When a Se atom occupying a P lattice site in rhombohedral SnPbPCl [#160] (1 in 7) is calculated with PBEsol, the lattice constant a is 4.144 Å, the lattice constant c is 21.38 Å, the mean distance from the doped site to its 6 nearest neighbours is 2.990 Å and the change in volume per atom is 1.361 %.
We ran vdW-DF-C09 on tetragonal Al4CuRu [#97] (remark: doubtful: it includes the strain energy of another functional's geometry) and found that its energy of formation is -0.3 eV/atom.
When a neutral Si antisite on the Zn site in rhombohedral zinc metasilicate [#155] (40-atom cell, from the pure elements) is calculated with r²SCAN (remark: doubtful: it includes the strain energy of another functional's geometry), the defect formation energy is 2.3 eV.
We ran PBE on orthorhombic FeMn2Ge [#40] and found that its density of states within about 0.2 eV of the Fermi level is 0.770 states/eV per atom, its spin polarisation near the Fermi level is 12.74 % and its largest spin moment on one atom is 1.705 μB.
When a (001)-oriented surface of MnP-type iridium monosilicide [#62] (12.5 Å film) is calculated with PBEsol, the work function is 4.9 eV. Experimentally, IrSi (Pnma) has a work function of 5.08 eV (photoemission in UHV).
When monoclinic Al5In [#12] is calculated with LDA, the density of states within about 0.2 eV of the Fermi level is 0.417 states/eV per atom.
We ran HSEsol on the (0001) surface of SrCd2As2 [P-3m1] (7.3 Å film) and found that its computed smallest direct gap is 1.029 eV.
When tetragonal Pd6CoNi [#123] is calculated with PBEsol, the density of states within about 0.4 eV of the Fermi level is 1.468 states/eV per atom, the spin polarisation near the Fermi level is -46.84 % and the largest spin moment on one atom is 2.037 μB.
We ran r²SCAN on tetragonal rubidium bromide [#123] (under +1% of biaxial strain in the (001) plane) and found that its computed widest gap near the Fermi level is 4.909 eV and its computed gap between filled and empty levels is 4.909 eV. Experimentally, unstrained RbBr (rocksalt, Fm-3m) has a band gap of 7.4 eV.
We ran r²SCAN on a N atom occupying an O lattice site in reidite (zirconium silicate) [#88] (12.5% N) and found that its net spin moment of the cell is 1 μB and its largest spin moment on one atom is 0.543 μB.
When a (100)-oriented surface of monoclinic Mo5Ti [#10] (10.9 Å film) is calculated with PBE, the work function is 3.9 eV.
We ran PBEsol on a Ge atom occupying an Al lattice site in orthorhombic Al2Zn [#71] (1 in 18) and found that its lattice constant a is 2.822 Å, its lattice constant b is 3.960 Å, its lattice constant c is 8.457 Å, its mean distance from the doped site to its 12 nearest neighbours is 2.834 Å and its change in volume per atom is 0.303 %.
We ran PET-OMat-S (machine-learned potential) on rhombohedral PbK2P3 [#166] and found that its shear modulus (Hill average) is 20.19 GPa, its Young's modulus (Hill average) is 51.48 GPa, its highest zone-centre vibration of the computed cell is 173.5 cm⁻¹, its Poisson's ratio (Hill average) is 0.275, its longitudinal speed of sound in a polycrystal is 3.899 km/s and its transverse speed of sound in a polycrystal is 2.172 km/s.
We ran revPBE on HfTiH2 [Pm] (remark: doubtful: it includes the strain energy of another functional's geometry) and found that its energy of formation is -0.3 eV/atom.
When a (110)-oriented surface of tetragonal GaInSe2 [#123] (5.7 Å film) is calculated with PBEsol+D3(BJ), the work function is 4.4 eV.
We ran PBEsol on monoclinic InAlSc2N4 [#10] and found that its mean distance from Sc to its 6 nearest neighbours is 2.215 Å and its mean distance from Al to its 6 nearest neighbours is 2.141 Å.
We ran PBEsol on the (10-10) surface of Nb2N3 [P-3m1] (7.8 Å film) and found that its surface energy is 2.2 J/m2.
When trigonal Zr3CN2 [#164] is calculated with PBEsol, the lattice constant a is 3.251 Å and the lattice constant c is 15.88 Å.
When a (100)-oriented surface of monoclinic WNbSi4 [#12] (12.0 Å film) is calculated with r²SCAN, the work function is 4.3 eV.
When a (001) slab of calcium chloride (about 10 Å thick, with Ba for the outermost Ca) is calculated with LDA, the electron affinity is 1.5 eV.
We ran PBEsol on an In atom occupying a Sn lattice site (next to 1 Ge and 3 Si) in monoclinic Si2GeSn [#6] (under +1.5% of biaxial strain in the (010) plane ({11-20} on the underlying hexagonal axes), 1 in 8) and found that its computed gap between filled and empty levels is 0.000 eV.
We ran PBEsol on orthorhombic Ag4K3CsO4 [#44] and found that its energy of mixing from CsAgO and KAgO in the I4/mmm structure is 17.59 meV/atom.
When a neutral Si-site vacancy (next to 2 C) in tetragonal CSi3 [#115] (32-atom cell, Si-rich) is calculated with PET-MAD-S 1.6 (machine-learned potential), the defect formation energy is 0.7 eV.
We ran PBE+D3(BJ) on AuAsP2Se7 [C2] and found that its computed band gap is 0.4 eV.
We ran PBEsol+D3(BJ) on a sheet of tetragonal BiOCl [P4/nmm] (1 layer) and found that its ionization energy is 7.4 eV.
When W3Mo2 [C2/m] is calculated with PBEsol, the lattice constant a is 9.945 Å, the lattice constant b is 3.142 Å, the lattice constant c is 7.033 Å, the density is 15.89 g/cm³, the mean distance to the nearest neighbour is 2.721 Å and the β of the conventional cell is 135.0 °.
We ran r²SCAN+rVV10 on a neutral Ru-site vacancy in L21 SnFeRu2 (32-atom cell) and found that its density of states within about 0.4 eV of the Fermi level is 0.479 states/eV per atom, its spin polarisation near the Fermi level is 26.58 %, its net spin moment of the cell is 33.65 μB and its largest spin moment on one atom is 3.278 μB.
When a (11-20)-oriented surface of rhombohedral lithium indium oxide [#166] (7.9 Å film) is calculated with PBE0@PBE, the electron affinity is 3.3 eV.
We ran PBE+D3(BJ) on a 2D sheet of SnSSe (remark: doubtful) and found that its electron affinity is 5.4 eV.
When a (111)-oriented surface of vacancy-ordered double perovskite rubidium hexachlorostannate (11.7 Å film) is calculated with PBE0@PBE, the computed smallest direct gap is 4.848 eV. Experiment gives bulk Rb2SnCl6 (Fm-3m) an optical gap of 4.42 eV (powder, diffuse reflectance).
When hexagonal InMo3Te3 [#176] is calculated with PET-OMAD-S (machine-learned potential), the shear modulus (Hill average) is 23.17 GPa, the Young's modulus (Hill average) is 57.49 GPa, the elastic constant C11 is 45.87 GPa, the elastic constant C12 is 19.51 GPa, the elastic constant C13 is 18.68 GPa and the elastic constant C33 is 175.2 GPa.
We ran CHGNet 0.3.0 (machine-learned potential) on orthorhombic VMgNaO4 [#63] and found that its elastic Debye temperature is 473.7 K.